Computed values

r²SCAN run on B6La (Pm-3m) (remark: doubtful: it includes the strain energy of another functional's geometry) finished: formation energy = -0.6 eV per atom [measured: formation enthalpy -400.4 kJ/mol (298 K, solution calorimetry in Pt)]
GGA-PBE run on ordered Ta0.5Nb0.5Al3 (Cmmm), Nb_Ta× defect, -0.75% biaxial strain in the (010) plane ({001} in the parent tetragonal cell), 32-atom supercell finished: electronic DOS in a window of about ±0.4 eV centered on the Fermi energy = 0.159 states/eV per atom
PW91 run on GeSeSnTe (R3m) (remark: doubtful: the gap is so narrow that the bands may be inverted) finished: hole eff. mass (directional harmonic avg.) = 0.181 m0
HSE run on MgZnO2 (R-3m), (11-20) surface, 7.6 Å film finished: IP = 5.7 eV
GGA-PBE run on CaCs2F6Hg (Fm-3m) finished: V/N = 20 Å^3/atom
RPBE+U run on Li7O6Ta (R3), Ni_Li defect (site 3 of 3), doped with 14.3% nickel finished: net magnetic moment of the simulation cell (spin only) = 1 μB, largest single-site spin moment (m_max) = 1.150 μB
r²SCAN run on Co3Ni3Pt2 (P4mm) finished: unit-cell parameter a = 3.637 Å, lattice parameter c = 7.257 Å
r2SCAN+rVV10 run on C5GePbSi3 (R3m) (remark: doubtful: it includes the strain energy of another functional's geometry) finished: mixing energy relative to PbSi4C5 and PbGe4C5 in the R3m structure = 2.863 meV/atom
HSE06@PBE run on ordered In0.5Ga0.5N (Pmc21) finished: calculated minimum vertical band gap = 1.377 eV [measured: In0.5Ga0.5N (alloy, wurtzite, P63mc): band gap 1.75 eV (film, 295 K, optical absorption)]
MACE-MPA-0 (machine-learned potential) run on ordered SrTe0.5S0.5 (P4/mmm) finished: mixing energy relative to SrTe and SrS in the Fm-3m structure = 91.95 meV/atom
LDA run on La2O3 (P-3m1) finished: unit-cell parameter a = 3.887 Å, lattice parameter c = 5.955 Å, density = 6.944 g/cm^3, nearest-neighbor distance averaged over all atoms = 2.404 Å, separation of the closest pair of atoms = 2.337 Å [measured: a = 3.94 Å (hP5), density 6.51 g/cm³ (approximate)]
r²SCAN run on O7Sn2Sr3 (Cmcm), Sb_Sn defect, site fraction 1/4 (remark: doubtful: two programs disagree under PBEsol) finished: substitution energy E_sub = 1.7 eV
HSE06@PBE run on AlCl3 (C2/m), 2D form, 3 layers thick finished: electron affinity χ = 2.0 eV
GGA-PBE run on Al3Ga2N6Sc (C2/m), (010) slab, 8.9 Å thick layer finished: calculated minimum vertical band gap = 0.232 eV
GGA-PBE run on Pb2Si3C5 (C2), (100) surface, 3.7 Å film finished: surface energy = 1.2 J/m²
PBE+D3(BJ) run on monoclinic Cd3O6Te finished: calculated HOMO-LUMO gap = 0.648 eV
GGA-PBEsol run on zinc-blende TeZn, (110) slab, 17.3 Å thick layer finished: nearest-neighbor distance averaged over all atoms = 2.601 Å, slab thickness d between the centres of the outermost atoms = 15.41 Å, separation of the closest pair of atoms = 2.572 Å
GGA-PBE run on Hf3N6Nb2Ti (C2/m) finished: unit-cell parameter a = 13.78 Å, b-axis lattice constant = 3.160 Å, lattice parameter c = 6.309 Å, density = 10.63 g/cm^3, nearest-neighbor distance averaged over all atoms = 2.201 Å, cell angle beta (conventional cell) = 104.0 deg
GGA-PBEsol run on ordered Hf0.25Zr0.75 (P-6m2), Vac_Zr× defect (next to 12 Zr), 36-atom supercell finished: electronic DOS in a window of about ±0.4 eV centered on the Fermi energy = 1.048 states/eV per atom
GGA-PBE run on Ta3Al5 (P4/mmm), Ge substituting for Al (next to 6 Al and 6 Ta), 1 in 20 finished: electronic DOS in a window of about ±0.4 eV centered on the Fermi energy = 0.467 states/eV per atom
GGA-PBE run on HfS4Sn (Imma) finished: unit-cell parameter a = 7.324 Å, b-axis lattice constant = 7.428 Å, lattice parameter c = 10.62 Å, density = 4.893 g/cm^3, nearest-neighbor distance averaged over all atoms = 2.567 Å, average distance from Sn to its 6 nearest neighbors = 2.605 Å
GGA-PBEsol run on VNbC2 (P-6m2), N substituting for C, 1 in 18 finished: unit-cell parameter a = 2.928 Å, lattice parameter c = 5.482 Å, mean dopant–neighbour distance over the 6 closest atoms = 2.169 Å, relative change in volume per atom = -0.426 %
GGA-PBEsol run on ordered AlP0.6Sb0.4 (I-4m2), Zn_Al defect (site 2 of 3), doped with 10% zinc finished: unit-cell parameter a = 4.006 Å, lattice parameter c = 29.34 Å, mean dopant–neighbour distance over the 4 closest atoms = 2.396 Å, relative change in volume per atom = -0.598 %
EAM (force field) run on CoAl3 (R-3m) finished: Voigt–Reuss–Hill shear modulus = 34.48 GPa, E_Hill = 90.30 GPa, elastic constant C11 = 127.3 GPa, elastic constant C12 = 55.18 GPa, elastic constant C13 = 43.38 GPa, elastic constant C33 = 176.5 GPa
PET-OMat-S+D3(BJ) (machine-learned potential) run on Na2S3 (Cmc21) finished: V/N = 20 Å^3/atom
GGA-PBEsol run on MnFeNi (I4mm) (remark: doubtful) finished: net spin moment = 0.2 μ_B/atom
LDA run on Al3AsPSb (P3m1), Se_P defect, site fraction 1/4 finished: unit-cell parameter a = 4.089 Å, lattice parameter c = 9.894 Å, mean dopant–neighbour distance over the 4 closest atoms = 2.578 Å, relative change in volume per atom = 1.030 %
r2SCAN+rVV10 run on WMoS2Se2 (Cm), sheet, 1 layer finished: electron effective mass = 0.43 m0
GGA-PBE run on Mg3Cd (P63/mmc), neutral C interstitial, 24-atom cell finished: maximum change in position of a host atom = 0.109 Å
HSE06@PBE run on ISbSe (Pnma), S_Se defect, site fraction 1/8 finished: calculated max. energy gap near EF = 1.964 eV, calculated HOMO-LUMO gap = 1.964 eV [measured: undoped ISbSe (Pnma): optical gap 1.63 eV (optical absorption)]
GGA-PBEsol run on ordered Sn0.5Si0.5C (Cm) finished: density = 5.528 g/cm^3, nearest-neighbor distance averaged over all atoms = 1.953 Å, unit-cell parameter a = 5.735 Å, b-axis lattice constant = 9.916 Å, lattice parameter c = 5.414 Å, cell angle beta (conventional cell) = 90.03 deg
GGA-PBEsol run on FeNi3Si2 (Amm2) finished: formation energy = -0.4 eV per atom